{"formula": "rhombohedral neodymium oxide (Nd2O3)", "sg": "#167", "case": "non-spin-polarized", "xc": "DFT-r2SCAN", "formation energy [eV per atom]": -3.57, "experimental value": "Nd2O3 (P-3m1): formation enthalpy -1808 kJ/mol (powder, 298 K, solution calorimetry)"}
{"formula": "trigonal RhCu3H", "sg": "#156", "xc": "DFT-r2SCAN", "formation energy [eV per atom]": 0.04}
{"formula": "Ni3Pt2Ga10", "sg": "R-3m", "xc": "DFT-r2SCAN", "formation energy [eV per atom]": -0.44}
{"formula": "tetragonal Sr4SnTe2", "sg": "#122", "case": "non-spin-polarized", "xc": "DFT-r2SCAN", "formation energy [eV per atom]": -1.43}
{"formula": "rhombohedral Gd2VO2Se2", "sg": "#166", "xc": "DFT-r2SCAN", "formation energy [eV per atom]": -2.68}
{"formula": "orthorhombic SmPdSn", "sg": "#62", "xc": "DFT-r2SCAN", "formation energy [eV per atom]": -0.99}
{"formula": "tetragonal Na4Li5Mg6GaSb8O32", "sg": "#82", "xc": "DFT-r2SCAN", "formation energy [eV per atom]": -2.06}
{"formula": "orthorhombic Pt3GaGe5", "sg": "#31", "xc": "DFT-r2SCAN", "formation energy [eV per atom]": -0.33}
{"formula": "orthorhombic IrCuGe2", "sg": "#58", "xc": "DFT-r2SCAN", "formation energy [eV per atom]": -0.15}
{"formula": "cubic La3MgN", "sg": "#221", "xc": "r2SCAN+rVV10", "formation energy [eV per atom]": -0.73}
{"formula": "monoclinic Sr4Ce4O11(O2)", "sg": "#6", "xc": "DFT-r2SCAN", "formation energy [eV per atom]": -3.26}
{"formula": "FeCo2Ge4", "sg": "C2/m", "xc": "DFT-r2SCAN", "formation energy [eV per atom]": 0.05}
{"formula": "LaCuTeSe", "sg": "P21/c", "xc": "r2SCAN+rVV10", "formation energy [eV per atom]": -1.42}
{"formula": "cubic K2TlBiSe3", "sg": "#198", "xc": "r2SCAN+rVV10", "formation energy [eV per atom]": -0.89}
{"formula": "orthorhombic Zn7PdTa16O48", "sg": "#65", "xc": "r2SCANh", "formation energy [eV per atom]": -2.77}
{"formula": "trigonal Ni3Ga2Al", "sg": "#164", "xc": "DFT-r2SCAN", "formation energy [eV per atom]": -0.47}
{"formula": "rhombohedral ZnNiF6", "sg": "#148", "xc": "r2SCAN+rVV10", "formation energy [eV per atom]": -2.09}
{"formula": "cubic CaLaAsTe", "sg": "#216", "xc": "r2SCAN+rVV10", "formation energy [eV per atom]": -1.82}
{"formula": "hexagonal Pt2Te", "sg": "#194", "xc": "DFT-r2SCAN", "formation energy [eV per atom]": -0.19}
{"formula": "tetragonal Zr5Ge3O16", "sg": "#81", "xc": "DFT-PBEsol", "formation energy [eV per atom]": -2.85}
{"formula": "Ga2Al4O9", "sg": "P3c1", "xc": "DFT-HSE06", "formation energy [eV per atom]": -2.74}
{"formula": "RbSnGeSiP3", "sg": "Pnma", "xc": "r2SCAN+rVV10", "formation energy [eV per atom]": -0.34}
{"formula": "orthorhombic Be9Zn3As4Te6", "sg": "#21", "xc": "DFT-HSE06", "formation energy [eV per atom]": -0.32}
{"formula": "BaAgTeF", "sg": "P4/nmm", "xc": "r2SCAN+rVV10", "formation energy [eV per atom]": -2.21}